Calculated properties

According to GGA-PBEsol, the Mg-Co-Sn compound MgCo2Sn (#123) (remark: without LO-TO splitting) has a highest-frequency Γ mode without LO–TO splitting of 335 cm⁻¹.

At the r²SCAN level, half-Heusler CuMgSb (#216) shows a volume of 20 Å³/atom. In experiments on it, the volume is 19.55 Å³/atom (diffraction).

At the MS-PBEl level, the Au-Cu-Ni-In compound Au2Cu3NiIn2 (#38) shows a calculated Eg of 0.0 eV.

At the r²SCAN level, SnCdAsP (#1) shows a volume of 27 Å³/atom.

At the GGA-PBEsol level, Al2CuRhFe2Ti2 (#115) shows a calculated density of 6.999 g/cm3, an average nearest-neighbor distance of 2.536 angstrom, a cell length a of 4.149 angstrom, a lattice parameter c of 5.897 angstrom and an average distance from the Cu site to its 8 nearest neighbors of 2.535 angstrom.

At the r²SCAN level, the Ba-Zn-Al-Sn compound Ba3ZnAlSn2 (#44) shows an electronic DOS in a window of about ±0.2 eV centered on the Fermi energy of 0.529 states/eV per atom, a G_VRH of 18.71 GPa, a Young's modulus (Voigt–Reuss–Hill average) of 46.94 GPa, a VRH Poisson's ratio of 0.255, a longitudinal wave velocity of the polycrystalline aggregate of 3.394 km/s and a transverse elastic wave velocity in the polycrystal of 1.948 km/s.

According to HSEsol, the Ta-Pd-Rh compound TaPd3Rh5 (#44) has a calculated Eg of 0.0 eV.

According to GGA-PBEsol, FeAlSi (C2/m) has an enthalpy of formation of -0.3 eV per atom.

According to r²SCAN, Sc2Si2O7 (#227) (on the lattice of Sc2Ti2O7) has an average nearest-neighbor distance of 1.944 angstrom and an average distance from the Si site to its 6 nearest neighbors of 1.876 angstrom.

At the AM05 level, MgZr4N5 (Immm) shows an electronic DOS in a window of about ±0.2 eV centered on the Fermi energy of 0.249 states/eV per atom.

According to OFR2, ordered In0.75Al0.25P (#166) (-1.5% uniaxial strain along [0001]) has an electronic DOS in a window of about ±0.2 eV centered on the Fermi energy of 0.474 states/eV per atom.

At the vdW-DF-cx level, barium tungsten oxide (Ba3W2O9) (#166) shows a calculated Eg of 2.6 eV.

At the MS2 level, SrGaSiH (P3m1) shows a calculated Eg of 0.8 eV.

According to LDA, the Pu-Au compound PuAu5 (#191) has an electronic DOS in a window of about ±0.2 eV centered on the Fermi energy of 2.582 states/eV per atom, a degree of spin polarisation around EF of 86.76 % and a largest single-site spin moment (m_max) of 5.180 μ_B.

According to LDA, C7H6Cl4N2O2 (Cc) (at 2 GPa) has a volume of 11 Å³/atom. Experiment gives C7H6Cl4N2O2 (Cc) at ambient pressure a volume of 13.28 Å³/atom (295 K, diffraction).

At the TASK level, the Ti-Cr compound Ti2Cr (#139) (-1.5% biaxial strain in the (001) plane) shows an electronic DOS in a window of about ±0.2 eV centered on the Fermi energy of 1.431 states/eV per atom and an average Fermi velocity of 2.729 10⁵ m/s.